Simulation summary

* MgGa2SiN4 in No. 121, temperature: 300: Boltzmann equation in PBEsol isotropic average of κ_ph at T = 300 K from the Peierls-Boltzmann equation at the PBEsol level 79.77 W m⁻¹ K⁻¹, lattice thermal conductivity along the least conductive direction at 300 K (BTE, PBEsol) 73.60 W m⁻¹ K⁻¹, κ_L,max/κ_L,min at 300 K from the PBEsol phonon BTE 1.13, phonon ⟨Γ/ω⟩ at 300 K (PBEsol, BTE) 0.40 %, relative contribution of phonon coherences to the lattice thermal conductivity at 300 K (BTE, PBEsol) 0.17 %
* GdScO3 in No. 185, temperature: 300, grain: 20: Boltzmann equation in PBEsol (remark: without scattering by spins) isotropic average of κ_ph at T = 300 K from the Peierls-Boltzmann equation at the PBEsol level 10.38 W m⁻¹ K⁻¹, lattice thermal conductivity along the least conductive direction at 300 K (BTE, PBEsol) 9.50 W m⁻¹ K⁻¹, κ_L,max/κ_L,min at 300 K from the PBEsol phonon BTE 1.14, directionally averaged κ_L at 300 K for 20 nm grains from the PBEsol phonon BTE 3.50 W m⁻¹ K⁻¹; vs experimental value: GdScO3 (Pnma): thermal conductivity 3.5 W/(m K) (350 K, 3-omega)
* Ag2In2Te3S in No. 5, temperature: 300: Boltzmann equation in PBEsol isotropic average of κ_ph at T = 300 K from the Peierls-Boltzmann equation at the PBEsol level 1.49 W m⁻¹ K⁻¹, lattice thermal conductivity along the least conductive direction at 300 K (BTE, PBEsol) 1.30 W m⁻¹ K⁻¹, κ_L,max/κ_L,min at 300 K from the PBEsol phonon BTE 1.23, phonon ⟨Γ/ω⟩ at 300 K (PBEsol, BTE) 4.90 %, relative contribution of phonon coherences to the lattice thermal conductivity at 300 K (BTE, PBEsol) 5.09 %
* orthorhombic LiGaS2, temperature: 300: Boltzmann equation in PBEsol isotropic average of κ_ph at T = 300 K from the Peierls-Boltzmann equation at the PBEsol level 9.54 W m⁻¹ K⁻¹, lattice thermal conductivity along the least conductive direction at 300 K (BTE, PBEsol) 8.73 W m⁻¹ K⁻¹, κ_L,max/κ_L,min at 300 K from the PBEsol phonon BTE 1.23, phonon ⟨Γ/ω⟩ at 300 K (PBEsol, BTE) 1.01 %, relative contribution of phonon coherences to the lattice thermal conductivity at 300 K (BTE, PBEsol) 1.53 %; vs experimental value: thermal conductivity 10.06 W/(m K) (along c, 296.6 K, laser flash)
* Cu2AlBS4 in No. 82, temperature: 300: Boltzmann equation in PBEsol isotropic average of κ_ph at T = 300 K from the Peierls-Boltzmann equation at the PBEsol level 7.67 W m⁻¹ K⁻¹, lattice thermal conductivity along the least conductive direction at 300 K (BTE, PBEsol) 7.52 W m⁻¹ K⁻¹, κ_L,max/κ_L,min at 300 K from the PBEsol phonon BTE 1.06, phonon ⟨Γ/ω⟩ at 300 K (PBEsol, BTE) 1.71 %, relative contribution of phonon coherences to the lattice thermal conductivity at 300 K (BTE, PBEsol) 1.61 %
* Ca3Bi2Ge3O12 in No. 230, temperature: 300: Boltzmann equation in PBEsol isotropic average of κ_ph at T = 300 K from the Peierls-Boltzmann equation at the PBEsol level 1.45 W m⁻¹ K⁻¹, lattice thermal conductivity along the least conductive direction at 300 K (BTE, PBEsol) 1.45 W m⁻¹ K⁻¹, κ_L,max/κ_L,min at 300 K from the PBEsol phonon BTE 1.00, phonon ⟨Γ/ω⟩ at 300 K (PBEsol, BTE) 4.94 %, relative contribution of phonon coherences to the lattice thermal conductivity at 300 K (BTE, PBEsol) 53.57 %
* Cd2AsI in No. 33, temperature: 300: Boltzmann equation in PBEsol isotropic average of κ_ph at T = 300 K from the Peierls-Boltzmann equation at the PBEsol level 0.50 W m⁻¹ K⁻¹, lattice thermal conductivity along the least conductive direction at 300 K (BTE, PBEsol) 0.43 W m⁻¹ K⁻¹, κ_L,max/κ_L,min at 300 K from the PBEsol phonon BTE 1.24, phonon ⟨Γ/ω⟩ at 300 K (PBEsol, BTE) 7.90 %, relative contribution of phonon coherences to the lattice thermal conductivity at 300 K (BTE, PBEsol) 26.39 %
* CaGa10O16 in No. 160, temperature: 300, grain: 20: Boltzmann equation in PBEsol isotropic average of κ_ph at T = 300 K from the Peierls-Boltzmann equation at the PBEsol level 4.64 W m⁻¹ K⁻¹, lattice thermal conductivity along the least conductive direction at 300 K (BTE, PBEsol) 4.11 W m⁻¹ K⁻¹, κ_L,max/κ_L,min at 300 K from the PBEsol phonon BTE 1.39, phonon ⟨Γ/ω⟩ at 300 K (PBEsol, BTE) 2.67 %, relative contribution of phonon coherences to the lattice thermal conductivity at 300 K (BTE, PBEsol) 16.47 %, directionally averaged κ_L at 300 K for 20 nm grains from the PBEsol phonon BTE 2.07 W m⁻¹ K⁻¹
* Hf2InN in P63/mmc, temperature: 300, grain: 20: Boltzmann equation in PBEsol (remark: without scattering by electrons; metallic, and in good metals electrons carry most of the heat; the lattice part leaves out scattering by electrons, so may be too high) isotropic average of κ_ph at T = 300 K from the Peierls-Boltzmann equation at the PBEsol level 20.38 W m⁻¹ K⁻¹, lattice thermal conductivity along the least conductive direction at 300 K (BTE, PBEsol) 10.95 W m⁻¹ K⁻¹, κ_L,max/κ_L,min at 300 K from the PBEsol phonon BTE 2.29, directionally averaged κ_L at 300 K for 20 nm grains from the PBEsol phonon BTE 6.41 W m⁻¹ K⁻¹
* Sr2Ca2Sb2O in I4/mmm, temperature: 300: Boltzmann equation in PBEsol isotropic average of κ_ph at T = 300 K from the Peierls-Boltzmann equation at the PBEsol level 3.51 W m⁻¹ K⁻¹, lattice thermal conductivity along the least conductive direction at 300 K (BTE, PBEsol) 1.55 W m⁻¹ K⁻¹, κ_L,max/κ_L,min at 300 K from the PBEsol phonon BTE 2.90, phonon ⟨Γ/ω⟩ at 300 K (PBEsol, BTE) 3.39 %, relative contribution of phonon coherences to the lattice thermal conductivity at 300 K (BTE, PBEsol) 4.31 %
* MgGa10O16 in No. 160, temperature: 300, grain: 20: Boltzmann equation in PBEsol isotropic average of κ_ph at T = 300 K from the Peierls-Boltzmann equation at the PBEsol level 12.00 W m⁻¹ K⁻¹, lattice thermal conductivity along the least conductive direction at 300 K (BTE, PBEsol) 11.80 W m⁻¹ K⁻¹, κ_L,max/κ_L,min at 300 K from the PBEsol phonon BTE 1.05, phonon ⟨Γ/ω⟩ at 300 K (PBEsol, BTE) 1.73 %, relative contribution of phonon coherences to the lattice thermal conductivity at 300 K (BTE, PBEsol) 7.75 %, directionally averaged κ_L at 300 K for 20 nm grains from the PBEsol phonon BTE 3.17 W m⁻¹ K⁻¹
* half-Heusler TiNiSn, temperature: 300, grain: 20: Boltzmann equation in PBEsol isotropic average of κ_ph at T = 300 K from the Peierls-Boltzmann equation at the PBEsol level 17.33 W m⁻¹ K⁻¹, lattice thermal conductivity along the least conductive direction at 300 K (BTE, PBEsol) 17.33 W m⁻¹ K⁻¹, κ_L,max/κ_L,min at 300 K from the PBEsol phonon BTE 1.00, phonon ⟨Γ/ω⟩ at 300 K (PBEsol, BTE) 0.61 %, relative contribution of phonon coherences to the lattice thermal conductivity at 300 K (BTE, PBEsol) 0.47 %, directionally averaged κ_L at 300 K for 20 nm grains from the PBEsol phonon BTE 4.15 W m⁻¹ K⁻¹; vs experimental value: thermal conductivity 9.3 W/(m K) (half-Heusler, 298 K)
* AgGaTe2 in No. 122, temperature: 300: Boltzmann equation in PBEsol isotropic average of κ_ph at T = 300 K from the Peierls-Boltzmann equation at the PBEsol level 2.47 W m⁻¹ K⁻¹, lattice thermal conductivity along the least conductive direction at 300 K (BTE, PBEsol) 2.47 W m⁻¹ K⁻¹, κ_L,max/κ_L,min at 300 K from the PBEsol phonon BTE 1.01, phonon ⟨Γ/ω⟩ at 300 K (PBEsol, BTE) 2.61 %, relative contribution of phonon coherences to the lattice thermal conductivity at 300 K (BTE, PBEsol) 3.45 %; vs experimental value: thermal conductivity 1 W/(m K) (chalcopyrite, 300 K)
* GaAlSb2 in R3m, temperature: 300: Boltzmann equation in PBEsol isotropic average of κ_ph at T = 300 K from the Peierls-Boltzmann equation at the PBEsol level 31.30 W m⁻¹ K⁻¹, lattice thermal conductivity along the least conductive direction at 300 K (BTE, PBEsol) 29.62 W m⁻¹ K⁻¹, κ_L,max/κ_L,min at 300 K from the PBEsol phonon BTE 1.09, phonon ⟨Γ/ω⟩ at 300 K (PBEsol, BTE) 0.47 %, relative contribution of phonon coherences to the lattice thermal conductivity at 300 K (BTE, PBEsol) 0.16 %
* tetragonal zircon BiVO4 in No. 141, temperature: 300, grain: 20: Boltzmann equation in PBEsol isotropic average of κ_ph at T = 300 K from the Peierls-Boltzmann equation at the PBEsol level 2.32 W m⁻¹ K⁻¹, lattice thermal conductivity along the least conductive direction at 300 K (BTE, PBEsol) 1.97 W m⁻¹ K⁻¹, κ_L,max/κ_L,min at 300 K from the PBEsol phonon BTE 1.52, phonon ⟨Γ/ω⟩ at 300 K (PBEsol, BTE) 5.33 %, relative contribution of phonon coherences to the lattice thermal conductivity at 300 K (BTE, PBEsol) 17.23 %, directionally averaged κ_L at 300 K for 20 nm grains from the PBEsol phonon BTE 1.56 W m⁻¹ K⁻¹; vs experimental value: BiVO4 (C2/c): thermal conductivity 1.74 W/(m K) (polycrystal, 96% dense, 295 K, laser flash diffusivity with DSC heat capacity)
* zinc-blende BP in F-43m, temperature: 300: Boltzmann equation in PBEsol isotropic average of κ_ph at T = 300 K from the Peierls-Boltzmann equation at the PBEsol level 502.27 W m⁻¹ K⁻¹, lattice thermal conductivity along the least conductive direction at 300 K (BTE, PBEsol) 502.27 W m⁻¹ K⁻¹, κ_L,max/κ_L,min at 300 K from the PBEsol phonon BTE 1.00, phonon ⟨Γ/ω⟩ at 300 K (PBEsol, BTE) 0.16 %, relative contribution of phonon coherences to the lattice thermal conductivity at 300 K (BTE, PBEsol) 0.12 %; vs experimental value: thermal conductivity 350 W/(m K) (300 K)